Simulation summary

* MgWF6 (R-3, rhombohedral): r2SCAN+U bulk modulus B 22 GPa
* wurtzite-stannite Cu2CdGeSe4: DFT-r2SCAN bulk modulus B 63 GPa
* TiMoN2 (P4/mmm): DFT-r2SCAN bulk modulus B 287 GPa
* La5In3 (I4/mcm): r2SCAN+rVV10 bulk modulus B 42 GPa
* PbTb5Te4 (I4/m, tetragonal): r2SCAN+rVV10 bulk modulus B 67 GPa
* zircon-type LuVO4: DFT-r2SCAN bulk modulus B 151 GPa; vs observed: bulk modulus = 147 GPa (powder, high-pressure X-ray diffraction in methanol-ethanol)
* Zn2V2O7 (Fd-3m, cubic): DFT-r2SCAN bulk modulus B 192 GPa; vs observed: Zn2V2O7 (C2/c): bulk modulus = 58 GPa (powder, synchrotron XRD under pressure)
* Gd3V2N6 (I4/mmm): DFT-r2SCAN bulk modulus B 186 GPa